Task: estimate the r2SCAN+D3(BJ) result for HgGaTeI [P3m1].
Answer: calculated band gap 1.23 eV

When bulk Pu (γ, orthorhombic, Fddd) is measured, the band gap is 0 eV (metallic, no gap).
Task: estimate the r2SCAN+SOC result for the (010) surface of Pu [Fddd] (4.1 Å film).
Answer: calculated band gap 0.00 eV

Task: estimate the TASK result for an ultrathin sheet of CoTeI [P21/m] (2 layers).
Answer: calculated band gap 0.94 eV

Measurements on bulk Ti2O3 (corundum, R-3c) find a band gap of 0.1 eV (earlier experiment).
Q: What does DFT-HSE06 give for the (11-20) surface of corundum-type Ti2O3 [R-3c] (10.1 Å film)?
A: The calculated band gap is 0.76 eV.

Task: estimate the HSE12 result for a Pt2Cu(001) slab [I4/mmm] (5.6 Å film).
Answer: calculated band gap 0.00 eV

Q: What does HSE06+D3(BJ) give for HfPt4S4Se6 [C2/m]?
A: The calculated band gap is 0.79 eV.

Q: What does DFT-HSE06 give for the (100) surface of YFeGe [I4/mmm] (8.0 Å film)?
A: The calculated band gap is 0.00 eV.

Task: estimate the HISS result for a PbN3Br(010) slab [Pnma] (6.3 Å film).
Answer: calculated band gap 3.44 eV

Q: What does DFT-HSE06 give for a PtPdTe2Se2(010) slab [P21/c] (6.5 Å film)?
A: The calculated band gap is 0.55 eV.

Task: estimate the DFT-PBEsol result for a stannite Cu2HgGeTe4(100) slab [I-42m] (9.2 Å film) (remark: doubtful: the gap is so narrow that the bands may be crossed or inverted).
Answer: calculated band gap 0.09 eV

Task: estimate the HISS result for an Ag2GeS2Te(100) slab [Imm2] (8.3 Å film).
Answer: calculated band gap 2.27 eV

Q: What does r2SCAN-L give for CuSnSb [P3m1]?
A: The calculated band gap is 0.00 eV.

Q: What does DFT-HSE06 give for the (110) surface of Y2RuNi [Fm-3m] (4.7 Å film)?
A: The calculated band gap is 0.00 eV.

Task: estimate the DFT-r2SCAN result for Ti4AuAsN2 [P-6m2].
Answer: calculated band gap 0.00 eV

Task: estimate the DFT-HSE06 result for a LaRhPdP2(100) slab [P4/nmm] (8.4 Å film).
Answer: calculated band gap 0.00 eV

Q: What does HSE12s give for a (100) surface slab of Y4Al2O (about 11 Å thick (on the ordered crystal's own axes))?
A: The calculated band gap is 0.00 eV.

Task: estimate the DFT-HSE06 result for Fe4IrAl5 [P4/mmm].
Answer: calculated band gap 0.00 eV

Q: What does DFT-r2SCAN give for the (111) surface of Tl2ReCl6 [Fm-3m] (16.9 Å film) (remark: not the ground state)?
A: The calculated band gap is 1.62 eV.

Task: estimate the DFT-HSE06 result for an In2GaAlSe6(001) slab [C2/c] (7.9 Å film).
Answer: calculated band gap 2.22 eV

Task: estimate the DFT-HSE06 result for a LuAgTe2(11-20) slab [P-3m1] (10.6 Å film).
Answer: calculated band gap 1.68 eV

Task: estimate the DFT-HSE06 result for Hf3P [I-4].
Answer: calculated band gap 0.00 eV

Task: estimate the DFT-HSE06 result for La2Ni2Sn [P4/mbm].
Answer: calculated band gap 0.00 eV

Task: estimate the DFT-HSE06 result for KNaPuCl6 [Cm].
Answer: calculated band gap 3.20 eV

Task: estimate the DFT-r2SCAN result for a Sc6Rh5Ge(001) slab [Immm] (20.5 Å film).
Answer: calculated band gap 0.00 eV